Calculated properties

Experiment gives C6H6N6S (P21/c) a volume of 11.02 Å³/atom (299 K, diffraction). When monoclinic C₆H₆N₆S [No. 14] is calculated with r2SCAN+rVV10, the volume is 10.3 Å^3/atom.
We ran r2SCAN on Pd9Sn2Sb [P4/mmm] and found that its DOS(EF) (with SOC) is 0.30 per eV per atom.
We ran r2SCAN on tetragonal FePd₂Pt intermetallic [No. 123] and found that its closest Fe–Pd contact distance is 2.64 angstrom and its Pt–Pt nearest-neighbor distance is 2.73 angstrom.
When monoclinic niobium iridium silicide (Nb₂IrSi₂) [No. 12] is calculated with r2SCAN, the DOS(EF) (with SOC) is 0.37 per eV per atom and the SOC-corrected cohesive energy is 6.40 eV atom⁻¹.
We ran r2SCAN on cubic BaLaIn₄ intermetallic [No. 216] and found that its computed band-gap energy is 0.00 eV.
When monoclinic calcium platinum antimonide (Ca₈Pt₂Sb) [No. 12] is calculated with r2SCAN, the closest Ca–Pt contact distance is 2.96 angstrom and the closest Ca–Sb contact distance is 3.28 angstrom.
Measurements on KIO3 (P1) find a density of 3930 kg/m³ (305 K) and a formation enthalpy of -508.4 kJ/mol (298 K). We ran r2SCAN on rhombohedral KIO₃ [No. 161] and found that its energy above the ground-state hull is 0.0 meV atom⁻¹, its E_coh per atom is 3.12 eV atom⁻¹, its ρ_calc is 4.00 g/cm³ and its formation energy with SOC is -0.980 eV atom⁻¹.
When Cs2TiCl6 [Fm-3m] is calculated with r2SCAN+rVV10, the B/G ratio is 1.92, the longitudinal wave velocity is 2.85 km/s, the vt is 1.58 km/s, the mean sound velocity vm is 1.76 km/s, the Debye temperature (ΘD) is 170 K and the κL,min is 0.35 W/mK.
We ran r2SCAN on orthorhombic CaFe₄Sn₆ intermetallic [No. 42] and found that its EFG Vzz (Ca) is 1.70 ×10²¹ V/m², its ηQ(Ca) is 0.18, its unsigned quadrupole coupling constant (QCC) of Ca is 1.67 MHz and its highest ν_NQR(Ca) is 0.357 MHz.
When Cs2OsO2Br4 [I4/mmm] is calculated with r2SCAN+rVV10, the ab-plane effective electron mass is 0.63 m₀.
When rhombohedral potassium cobalt iridium sulfide (K₄CoIr₃S₈) [No. 166] is calculated with r2SCAN shifted to the HSE06 gap, the n(0) is 2.75, the high-frequency dielectric constant ε∞ is 7.56, the refractive index at a wavelength of 589 nm is 3.22, the Δn(λ → ∞) is 0.545, the 589 nm birefringence is 0.926 and the optical absorption edge at 1 μm⁻¹ (direct transitions only) is 2.05 eV.
When La2Ni4AlP3 [P-4m2] is calculated with r2SCAN, the average partial charge on lanthanum by Bader partitioning is 1.52 e, the average partial charge on nickel by Bader partitioning is -0.46 e, the average partial charge on aluminum by Bader partitioning is 1.59 e and the average partial charge on phosphorus by Bader partitioning is -0.92 e.
When orthorhombic Mg₈ZnIn₂ intermetallic [No. 71] is calculated with r2SCAN, the closest Mg–Zn contact distance is 2.67 angstrom, the closest Mg–In contact distance is 3.00 angstrom and the Mg–Mg nearest-neighbor distance is 3.07 angstrom.
We ran r2SCAN on rhombohedral CoIr intermetallic [No. 166] and found that its largest sphere-integrated spin magnetisation is 2.01 Bohr magnetons.
We ran r2SCAN+rVV10 on Cs2PoI6 [Fm-3m] and found that its VB1–VB2 splitting is 0.00 eV.
We ran r2SCAN on tetragonal hafnium germanide (Hf₂Ge) [No. 140] and found that its R at λ = 450 nm is 44 %, its R at λ = 550 nm is 44 %, its R at λ = 633 nm is 47 % and its R at λ = 650 nm is 47 %.
When CeTiO4 [P2/c] is calculated with HSE06, the computed direct band gap is 3.43 eV and the computed band gap including spin-orbit coupling is 3.19 eV.
When orthorhombic Hf₆C₄P [No. 63] is calculated with r2SCAN, the unscreened intraband plasma energy is 2.74 eV, the minimum principal-axis bare plasma energy ħω_p,min is 1.65 eV, the lowest plasmon energy is 20.28 eV, the absorptance averaged over the solar spectrum in the opaque limit is 51 %, the luminous transmittance T_lum for a 10 nm thin film is 31 % and the hyperbolic spectral bandwidth Δ(ħω) is 0.00 eV.
We ran r2SCAN on CuInSiS4 [I-4] and found that its EFG Vzz (Cu) is 0.67 ×10²¹ V/m², its ηQ(Cu) is 0.00, its unsigned quadrupole coupling constant (QCC) of Cu is 3.59 MHz, its highest ν_NQR(Cu) is 1.79 MHz, its EFG Vzz (In) is 2.16 ×10²¹ V/m² and its ηQ(In) is 0.00.
When La8Pd5Au [I-4] is calculated with r2SCAN, the ρ_calc is 7.78 g/cm³.
We ran r2SCAN+rVV10 on monoclinic potassium neodymium yttrium selenide (K₃NdY₂Se₆) [No. 12] and found that its volume is 29.2 Å^3/atom.
We ran r2SCAN on Ba3AuGa [Fmmm] and found that its average partial charge on barium by Bader partitioning is 1.00 e, its average partial charge on gold by Bader partitioning is -1.55 e and its average partial charge on gallium by Bader partitioning is -1.47 e.
We ran r2SCAN on trigonal Y₃Rh₂Ir intermetallic [No. 164] and found that its density of states at the Fermi energy is 0.42 per eV per atom.
When trigonal cesium indium uranium bromide (CsInUBr₆) [No. 163] is calculated with r2SCAN+U, the closest U–Br contact distance is 2.80 angstrom, the closest In–Br contact distance is 3.27 angstrom and the closest Cs–Br contact distance is 3.65 angstrom.
We ran r2SCAN+rVV10 shifted to the HSE06 gap on K3BrCl2 [P-3m1] and found that its n(0) is 1.57, its high-frequency dielectric constant ε∞ is 2.47, its refractive index at a wavelength of 589 nm is 1.59, its Δn(λ → ∞) is 0.001, its 589 nm birefringence is 0.001 and its constringence is 45.
When trigonal Zr₄Ge₂CN [No. 164] is calculated with r2SCAN, the average partial charge on zirconium by Bader partitioning is 1.63 e, the average partial charge on germanium by Bader partitioning is -1.20 e, the average partial charge on carbon by Bader partitioning is -2.16 e and the average partial charge on nitrogen by Bader partitioning is -1.98 e.
When triclinic sodium iron molybdenum oxide (NaFe₂Mo₃O₁₂) [No. 2] is calculated with r2SCAN+U, the energy above the ground-state hull is 9 meV atom⁻¹ and the ρ_calc is 3.92 g/cm³.
When orthorhombic Sr₃PtZn₂ intermetallic [No. 62] is calculated with r2SCAN, the ρλ figure of merit along the worst transport axis is 49.8 ×10⁻¹⁶ Ω m².
When monoclinic CH₅NaO₆P₂ [No. 14] is calculated with HSE06, the computed direct band gap is 7.80 eV and the computed band gap including spin-orbit coupling is 7.79 eV.
When Na4CuIn3O8 [C2/m] is calculated with r2SCAN, the closest Cu–O contact distance is 1.90 angstrom, the closest In–O contact distance is 2.13 angstrom and the closest Na–O contact distance is 2.21 angstrom.
We ran r2SCAN+U on orthorhombic V(OH)F [No. 19] and found that its average partial charge on vanadium by Bader partitioning is 1.57 e, its average partial charge on oxygen by Bader partitioning is -1.34 e, its average partial charge on hydrogen by Bader partitioning is 0.60 e and its average partial charge on fluorine by Bader partitioning is -0.83 e.
We ran r2SCAN+U on cubic yttrium zinc manganese oxide (YZn₃Mn₄O₁₂) [No. 204] and found that its Y 4d electron count per atom (filled states) is 1.1, its occupied Y 4d band center relative to the Fermi level is -4.21 eV, its Zn 3d electron count per atom (filled states) is 9.9, its occupied Zn 3d band center relative to the Fermi level is -5.92 eV, its Mn 3d electron count per atom (filled states) is 4.8 and its occupied Mn 3d band center relative to the Fermi level is -4.94 eV.